Calculated properties

Within r²SCAN, Mo2Tc2C3 (molybdenum technetium carbide) (P-6m2, No. 187) is found to have an atomic volume of 10.8 A^3/atom.

Mo11CrIn3KS12 (P1, No. 1) was studied in r2SCAN+rVV10, where its atomic volume equals 20.0 A^3/atom.

Cu4Ga3AlTe8 (copper gallium aluminum telluride) (C2, No. 5) was studied in r2SCAN+rVV10, where its atomic volume equals 26.9 A^3/atom.

In experiments on TiO2 (P42/mnm), the volume is 10.39 Å³/atom (diffraction). TiO2 (C2/m) was studied in r²SCAN, where its atomic volume equals 12.8 A^3/atom.

In experiments on Pd17Se15 (Pm-3m), the volume is 18.64 Å³/atom (diffraction). Within LDA, palladseite (Pd17Se15) is found to have an atomic volume of 18.1 A^3/atom.

Within r2SCAN+rVV10, nickel bismuthide (Pmma, No. 51) is found to have an atomic volume of 19.5 A^3/atom.

AgPd7O12 (silver palladium oxide) (P2/m, No. 10) was studied in r²SCAN, where its atomic volume equals 11.6 A^3/atom.

Co2HfGe (cobalt hafnium germanide) (P63/mmc, No. 194) was studied in r²SCAN, where its atomic volume equals 14.2 A^3/atom.

Within r²SCAN, the Ti-Al-Sn compound TiAlSn (P4/nmm, No. 129) is found to have an atomic volume of 19.4 A^3/atom.

Cs3Ga6Ge7As4 (F-43m) was studied in r2SCAN+rVV10, where its atomic volume equals 24.4 A^3/atom.

diniobium trioxide (C2/c, No. 15) was studied in r²SCAN, where its atomic volume equals 11.3 A^3/atom.

Experimentally, Ca3BiN (Pm-3m) has a volume of 23.36 Å³/atom (diffraction). antiperovskite Ca3BiN (Pm-3m) was studied in r²SCAN, where its atomic volume equals 23.3 A^3/atom.

Within r²SCAN, V6MoTc2 (I4/mmm) is found to have an atomic volume of 13.6 A^3/atom.

Ta2NbO3 (P4/mmm) was studied in r²SCAN, where its atomic volume equals 12.4 A^3/atom.

BeCsSi3P5 (C2/c, No. 15) was studied in r2SCAN+rVV10, where its atomic volume equals 21.1 A^3/atom.

Cs4MgO3 (cesium magnesium oxide) (P-1, No. 2) was studied in r2SCAN+rVV10, where its atomic volume equals 26.1 A^3/atom.

Within PBEsol, W2Ru3Os3 (P-3m1) is found to have an atomic volume of 14.1 A^3/atom.

Within r2SCAN+rVV10, Ca2Y2O5 (calcium yttrium oxide) (P63mc, No. 186) is found to have an atomic volume of 13.9 A^3/atom.

Y4Al4O11 (P1) was studied in r²SCAN, where its atomic volume equals 10.7 A^3/atom.

Within r²SCAN, Al4InZnAs5Te (Pmn21, No. 31) is found to have an atomic volume of 24.6 A^3/atom.

Within r2SCAN+U, Ac2CoHfO6 (actinium cobalt hafnium oxide) (P21/c, No. 14) is found to have an atomic volume of 13.8 A^3/atom.

Within r²SCAN, Pt2RhAs4P2 (Pbca, No. 61) is found to have an atomic volume of 17.1 A^3/atom.

When CdTe (F-43m) is measured, the volume is 34.01 Å³/atom (diffraction). cinnabar CdTe (P3221) was studied in HSE06+D3, where its atomic volume equals 29.6 A^3/atom.

Within r²SCAN, Ga3Ti12KC6O6 (P-62m, No. 189) is found to have an atomic volume of 13.3 A^3/atom.